DFT results

orthorhombic Ti$_2$MoN$_3$ (Immm) (at 8 GPa) was studied in r2SCAN, where its volume per atom equals 9 Å^3/atom. Ni3Sb (R-3m) was studied in PET-OMat-S (machine-learned potential), where its single-crystal elastic constant C11 equals 121.1 GPa, its single-crystal elastic constant C12 equals 99.55 GPa, its single-crystal elastic constant C13 equals 133.1 GPa, its single-crystal elastic constant C33 equals 160.8 GPa and its single-crystal elastic constant C44 equals 66.59 GPa. pyrochlore Pb$_2$Ta$_2$O$_7$ was studied in PBEsol, where its volume per atom equals 14 Å^3/atom. Within PET-MAD-S 1.6 (machine-learned potential), rock-salt LuS (Fm$\bar{3}$m) is found to have a polycrystalline longitudinal sound velocity of 4.471 km/s, a transverse elastic wave velocity in the polycrystal of 2.465 km/s and a Θ$_D$ (elastic) of 304.4 K. Within PBE, monoclinic LiAg$_3$I$_4$ (C2/m) is found to have a lowest optical phonon frequency at Γ (imaginary shown as negative) of 28.11 cm^-1. monoclinic HfZr$_2$TiN$_4$ (P2/m) was studied in LAK, where its computed bandgap energy equals 0.0 eV. Within PBE, monoclinic MgZnO$_2$ (C2/m) is found to have a volume per atom of 10 Å^3/atom. Within PBE, rhombohedral Hf$_2$Nb$_2$TiC$_5$ (R3m) is found to have an average DOS within approximately ±0.2 eV of the Fermi level of 0.295 states/eV per atom. Within optB88-vdW, rhombohedral GeSi$_7$ (R3) (+2.4% biaxial strain in the (0001) plane, other dimensions held) is found to have an average DOS within approximately ±0.2 eV of the Fermi level of 0.086 states/eV per atom. Within PBEsol, trigonal CdMgTe$_2$ (P3m1) is found to have a volume per atom of 34 Å^3/atom. Within PET-MAD-S 1.6 (machine-learned potential), rhombohedral RbGeI$_3$ (-3% biaxial strain in the (10-10) plane) is found to have an energy relative to the unstrained structure of 3.869 meV atom⁻¹ and an average in-plane normal stress (+ tensile, − compressive) of -0.515 GPa. Within PBEsol, cubic ScCd (Pm$\bar{3}$m) (on the lattice of ScPt) is found to have a compression modulus of 169 GPa. orthorhombic AlB$_2$As$_3$ (Amm2) was studied in PBE+D3(BJ), where its volumetric mass density equals 3.815 g/cc, its average nearest-neighbor distance equals 2.065 Å, its lattice parameter a equals 6.930 Å, its b lattice parameter equals 3.587 Å, its c lattice constant equals 19.15 Å and its avg. 1NN shell distance (As site) equals 2.083 Å. Within PBE, tetragonal HgBiO$_2$ (P4mm) (at 2 GPa) is found to have an average DOS within approximately ±0.2 eV of the Fermi level of 1.030 states/eV per atom and a mean Fermi velocity ⟨v$_F$⟩ of 1.533 10⁵ m/s. orthorhombic LaYO3 (Pnma) (started as Pna21) was studied in PBEsol (remark: doubtful: it includes the strain energy of another functional's geometry), where its relative total energy (Cm phase taken as zero) equals -18.89 meV atom⁻¹. Within PET-MAD-S 1.6 (machine-learned potential), tetragonal LaAuGa$_3$ (I$\bar{4}$m2) is found to have a volume per atom of 20 Å^3/atom. monoclinic MnFeB$_8$ (P2/m) (-1% uniaxial strain along [001]) was studied in PBE, where its average DOS within approximately ±0.2 eV of the Fermi level equals 0.176 states/eV per atom, its spin polarisation near the Fermi level equals -14.07 %, its largest on-site spin moment equals 0.489 μB, its energy relative to the unstrained structure equals 1.843 meV atom⁻¹ and its axial stress under uniaxial loading (tensile positive) equals -8.450 GPa. monoclinic Cu$_2$PbO$_2$ (C2/c) (-2.25% biaxial strain in the (010) plane, other dimensions held) was studied in PBE, where its computed smallest direct gap equals 0.708 eV. In the lab, unstrained Cu2PbO2 (C2/c) shows a band gap of 1.7 eV (powder, optical measurement). Within HSE06@PBE, rhombohedral SnIn$_2$GeO$_6$ (R3) is found to have a computed smallest direct gap of 2.555 eV. Within AM05, tetragonal AlNO$_4$ (I$\bar{4}$) is found to have a computed smallest direct gap of 6.269 eV. cubic CaTaO$_3$ (Pm$\bar{3}$m) was studied in PBE, where its volume per atom equals 13 Å^3/atom. hexagonal Zr$_6$AlSiC$_4$ (P$\bar{6}$m2) was studied in PBEsol, where its volumetric mass density equals 5.920 g/cc, its average nearest-neighbor distance equals 2.383 Å, its lattice parameter a equals 3.309 Å, its c lattice constant equals 19.24 Å and its avg. 1NN shell distance (Zr site) equals 2.308 Å. monoclinic In$_3$Ga$_3$S$_2$Se$_4$ (Cm) (-2% uniaxial strain along [100]) was studied in r²SCAN+D3(BJ), where its conduction-band effective mass equals 0.16 m_0. NiCuAl2 (R3m) was studied in PBE, where its volume per atom equals 14 Å^3/atom. Within PW91, rhombohedral CoNiSi$_4$ (R$\bar{3}$m) (+3% uniaxial strain along [0001]) is found to have a volume per atom of 13 Å^3/atom. Within LDA, MnZnSb2O7 (C2) is found to have a net magnetization of 0.5 μB/atom. tetragonal BiGaN$_2$ (P4/mmm) was studied in PBEsol, where its computed bandgap energy equals 0.0 eV. Within PET-OMat-S (machine-learned potential), PtPdGe2 (P21/m) is found to have a Hill-averaged shear modulus G$_H$ of 46.79 GPa and a VRH Young's modulus of 125.5 GPa. Within PBEsol, rhombohedral Mg$_2$GeSiO$_6$ (R3) is found to have a compression modulus of 187 GPa. Within LDA, orthorhombic SnGeN$_2$ (Ima2) (-0.75% biaxial strain in the (001) plane) is found to have a conduction-band effective mass of 0.27 m_0. orthorhombic FeCo$_7$ (Fmmm) (-3% biaxial strain in the (010) plane) was studied in EAM (force field), where its energy relative to the unstrained structure equals 9.975 meV atom⁻¹ and its average in-plane normal stress (+ tensile, − compressive) equals -5.546 GPa. monoclinic SrNi$_2$S$_3$O$_9$ (P2$_1$) was studied in PBE+U, where its E$_f$ equals -1.8 eV/atom.